Computed values

| Formula | Space group | System | Method | Result | experiment |
|---|---|---|---|---|---|
| skutterudite Ru$_{4}$CeP$_{12}$ | - | - | BLYP | average volume per atom 16 Å³/atom | - |
| rock salt YbSe | #225 | - | vdW-DF-cx | second-order elastic constant C$_{33}$ 160 GPa; second-order elastic constant C$_{44}$ 29.9 GPa; second-order elastic constant C$_{66}$ 29.9 GPa | - |
| tetragonal La$_{10}$OSe$_{14}$ | #142 | - | PBE+D3 | average volume per atom 26 Å³/atom | volume 26.52 Å³/atom (153 K, diffraction) |
| antifluorite Mg$_{2}$Ge | - | at the r2SCAN geometry | G₀W₀@r2SCAN | calculated electronic band gap 0.8 eV | band gap 0.74 eV (extrapolated to 0 K) |